{"compound": "CaIrF6", "space_group": "R-3", "method": "r²SCAN", "remark": "the magnetic order is undecided", "maximum atomic magnetic moment μ_max [Bohr magnetons]": 0.52, "Js [T]": 0.10, "ferromagnetic stabilization energy relative to the lowest competing magnetic order [meV per magnetic atom]": 0.0}
{"compound": "CrMoS4", "space_group": "P-6m2", "method": "r²SCAN+rVV10", "maximum atomic magnetic moment μ_max [Bohr magnetons]": 1.65, "Js [T]": 0.00, "magnitude of the spin polarisation P at the Fermi energy [%]": 0.00, "ferromagnetic stabilization energy relative to the lowest competing magnetic order [meV per magnetic atom]": -177.4}
{"compound": "Gd3Pd4Zn4", "space_group": "Immm", "method": "r²SCAN", "maximum atomic magnetic moment μ_max [Bohr magnetons]": 7.11, "Js [T]": 0.00, "magnitude of the spin polarisation P at the Fermi energy [%]": 0.00, "ferromagnetic stabilization energy relative to the lowest competing magnetic order [meV per magnetic atom]": -4}
{"compound": "Zr3V4Fe2", "space_group": "P-1", "method": "r²SCAN", "maximum atomic magnetic moment μ_max [Bohr magnetons]": 2.33, "Js [T]": 0.02, "magnitude of the spin polarisation P at the Fermi energy [%]": 33}
{"compound": "double perovskite LiPr2OsO6", "method": "r²SCAN", "remark": "4f moments left out", "maximum atomic magnetic moment μ_max [Bohr magnetons]": 1.34, "Js [T]": 0.00, "ferromagnetic stabilization energy relative to the lowest competing magnetic order [meV per magnetic atom]": -21}
{"compound": "TaMoO4", "space_group": "Cmmm", "method": "r²SCAN", "maximum atomic magnetic moment μ_max [Bohr magnetons]": 1.57, "Js [T]": 0.00, "ferromagnetic stabilization energy relative to the lowest competing magnetic order [meV per magnetic atom]": -146}
{"compound": "Ce3OsSi", "space_group": "Fmmm", "method": "r²SCAN", "remark": "the magnetic order is undecided", "maximum atomic magnetic moment μ_max [Bohr magnetons]": 0.78, "Js [T]": 0.24, "magnitude of the spin polarisation P at the Fermi energy [%]": 44, "ferromagnetic stabilization energy relative to the lowest competing magnetic order [meV per magnetic atom]": 1}
{"compound": "TiFe5", "space_group": "P-3m1", "method": "r²SCAN", "maximum atomic magnetic moment μ_max [Bohr magnetons]": 2.71, "Js [T]": 1.68, "magnitude of the spin polarisation P at the Fermi energy [%]": 47}
{"compound": "Ba3CrSe5", "space_group": "P63/mcm", "method": "r²SCAN", "maximum atomic magnetic moment μ_max [Bohr magnetons]": 2.90, "Js [T]": 0.00, "magnitude of the spin polarisation P at the Fermi energy [%]": 0.00}
{"compound": "FeAu3", "space_group": "P4/mmm", "lab value": "FeAu3 (alloy, Fm-3m): ordered moment = 3 μB (for Fe, SQUID magnetometry), saturation moment per atom = 0.725 μB", "method": "r²SCAN", "maximum atomic magnetic moment μ_max [Bohr magnetons]": 3.26, "Js [T]": 0.00, "magnitude of the spin polarisation P at the Fermi energy [%]": 0.00, "ferromagnetic stabilization energy relative to the lowest competing magnetic order [meV per magnetic atom]": -66}
{"compound": "MgCr2Se4", "space_group": "Fd-3m", "method": "r²SCAN", "maximum atomic magnetic moment μ_max [Bohr magnetons]": 2.95, "Js [T]": 0.45, "ferromagnetic stabilization energy relative to the lowest competing magnetic order [meV per magnetic atom]": 14}
{"compound": "Th2S3-type Ti2O3", "method": "r²SCAN+U", "maximum atomic magnetic moment μ_max [Bohr magnetons]": 0.52, "Js [T]": 0.00}
{"compound": "Mn2Al", "space_group": "I4/mmm", "method": "r²SCAN", "maximum atomic magnetic moment μ_max [Bohr magnetons]": 3.12, "Js [T]": 0.00, "magnitude of the spin polarisation P at the Fermi energy [%]": 0.00, "ferromagnetic stabilization energy relative to the lowest competing magnetic order [meV per magnetic atom]": -41}
{"compound": "Co8H", "space_group": "R-3m", "method": "r²SCAN", "maximum atomic magnetic moment μ_max [Bohr magnetons]": 1.97, "Js [T]": 0.00, "magnitude of the spin polarisation P at the Fermi energy [%]": 0.00, "ferromagnetic stabilization energy relative to the lowest competing magnetic order [meV per magnetic atom]": -12}
{"compound": "W4MoO12", "space_group": "C2/m", "method": "r²SCAN", "maximum atomic magnetic moment μ_max [Bohr magnetons]": 0.92, "Js [T]": 0.03, "magnitude of the spin polarisation P at the Fermi energy [%]": 26, "ferromagnetic stabilization energy relative to the lowest competing magnetic order [meV per magnetic atom]": 16}
{"compound": "FeO", "space_group": "I4/mmm", "lab value": "FeO (Fm-3m): ordered moment = 4.03 μB (for Fe, for the composition Fe₀.₉₉O, at 8 K, by neutron diffraction, on a powder)", "method": "r²SCAN+U", "maximum atomic magnetic moment μ_max [Bohr magnetons]": 3.37, "Js [T]": 0.00, "ferromagnetic stabilization energy relative to the lowest competing magnetic order [meV per magnetic atom]": -59}
{"compound": "Sr6Y3Cu8FeO22", "space_group": "P2/m", "method": "r²SCAN+U", "remark": "the magnetic order is undecided", "maximum atomic magnetic moment μ_max [Bohr magnetons]": 3.39, "Js [T]": 0.12, "magnitude of the spin polarisation P at the Fermi energy [%]": 100, "ferromagnetic stabilization energy relative to the lowest competing magnetic order [meV per magnetic atom]": 0.4}
{"compound": "Mn3Si2Se6", "space_group": "P-31c", "method": "r²SCAN+rVV10", "maximum atomic magnetic moment μ_max [Bohr magnetons]": 4.42, "Js [T]": 0.24, "ferromagnetic stabilization energy relative to the lowest competing magnetic order [meV per magnetic atom]": -59}
{"compound": "Li2VOF4", "space_group": "Cmcm", "method": "r²SCAN+U", "remark": "the magnetic order is undecided", "maximum atomic magnetic moment μ_max [Bohr magnetons]": 0.80, "Js [T]": 0.13, "ferromagnetic stabilization energy relative to the lowest competing magnetic order [meV per magnetic atom]": 0.0}
{"compound": "BaFe2(P2O7)2", "space_group": "P-1", "method": "r²SCAN+U", "maximum atomic magnetic moment μ_max [Bohr magnetons]": 4.06, "Js [T]": 0.00, "ferromagnetic stabilization energy relative to the lowest competing magnetic order [meV per magnetic atom]": -12}
{"compound": "AlB2-type MnB2", "space_group": "P6/mmm", "lab value": "ordered moment = 2.6 μB (powder, for Mn, neutron diffraction), saturation moment per atom = 0.0833 μB (AlB2 type, bulk magnetic measurements)", "method": "r²SCAN", "maximum atomic magnetic moment μ_max [Bohr magnetons]": 2.90, "Js [T]": 0.00, "magnitude of the spin polarisation P at the Fermi energy [%]": 0.00, "ferromagnetic stabilization energy relative to the lowest competing magnetic order [meV per magnetic atom]": -212}
{"compound": "Mn5Co3", "space_group": "Cmmm", "method": "r²SCAN", "maximum atomic magnetic moment μ_max [Bohr magnetons]": 3.41, "Js [T]": 1.67, "magnitude of the spin polarisation P at the Fermi energy [%]": 87}
{"compound": "Zr4MnCu", "space_group": "P4/mcc", "method": "r²SCAN", "maximum atomic magnetic moment μ_max [Bohr magnetons]": 3.07, "Js [T]": 0.00, "magnitude of the spin polarisation P at the Fermi energy [%]": 0.00, "ferromagnetic stabilization energy relative to the lowest competing magnetic order [meV per magnetic atom]": -116}
{"compound": "Fe3Ir2", "space_group": "C2/m", "method": "r²SCAN", "maximum atomic magnetic moment μ_max [Bohr magnetons]": 3.03, "Js [T]": 0.00, "magnitude of the spin polarisation P at the Fermi energy [%]": 0.00, "ferromagnetic stabilization energy relative to the lowest competing magnetic order [meV per magnetic atom]": -83}
{"compound": "La2MnSb4", "space_group": "P-4m2", "method": "r²SCAN", "maximum atomic magnetic moment μ_max [Bohr magnetons]": 4.11, "Js [T]": 0.26, "magnitude of the spin polarisation P at the Fermi energy [%]": 37, "ferromagnetic stabilization energy relative to the lowest competing magnetic order [meV per magnetic atom]": 5}
{"compound": "Ag3F5", "space_group": "P21/m", "method": "r²SCAN", "maximum atomic magnetic moment μ_max [Bohr magnetons]": 0.40, "Js [T]": 0.00, "ferromagnetic stabilization energy relative to the lowest competing magnetic order [meV per magnetic atom]": -35}
{"compound": "MnNb3S6", "space_group": "P6322", "method": "r²SCAN+rVV10", "maximum atomic magnetic moment μ_max [Bohr magnetons]": 4.07, "Js [T]": 0.28, "magnitude of the spin polarisation P at the Fermi energy [%]": 60, "ferromagnetic stabilization energy relative to the lowest competing magnetic order [meV per magnetic atom]": 13}
{"compound": "SrFeSbO5", "space_group": "C2/c", "method": "r²SCAN+U", "maximum atomic magnetic moment μ_max [Bohr magnetons]": 3.79, "Js [T]": 0.00, "ferromagnetic stabilization energy relative to the lowest competing magnetic order [meV per magnetic atom]": -18}
{"compound": "Mo6Fe7 mu phase", "method": "r²SCAN", "maximum atomic magnetic moment μ_max [Bohr magnetons]": 2.71, "Js [T]": 0.00, "magnitude of the spin polarisation P at the Fermi energy [%]": 0.00, "ferromagnetic stabilization energy relative to the lowest competing magnetic order [meV per magnetic atom]": -24.6}
{"compound": "Heusler Co2MnSi", "space_group": "Fm-3m", "lab value": "ordered moment = 3.6 μB (L21, for Mn), saturation magnetisation = 1.256 T (L21)", "method": "r²SCAN", "maximum atomic magnetic moment μ_max [Bohr magnetons]": 3.08, "Js [T]": 1.34, "magnitude of the spin polarisation P at the Fermi energy [%]": 100, "ferromagnetic stabilization energy relative to the lowest competing magnetic order [meV per magnetic atom]": 182}
{"compound": "Ti2VO5", "space_group": "Cmcm", "method": "r²SCAN+U", "maximum atomic magnetic moment μ_max [Bohr magnetons]": 1.80, "Js [T]": 0.38, "magnitude of the spin polarisation P at the Fermi energy [%]": 100, "ferromagnetic stabilization energy relative to the lowest competing magnetic order [meV per magnetic atom]": 26}
{"compound": "CaVO2", "space_group": "R-3m", "method": "r²SCAN+U", "maximum atomic magnetic moment μ_max [Bohr magnetons]": 2.20, "Js [T]": 0.00, "ferromagnetic stabilization energy relative to the lowest competing magnetic order [meV per magnetic atom]": -129}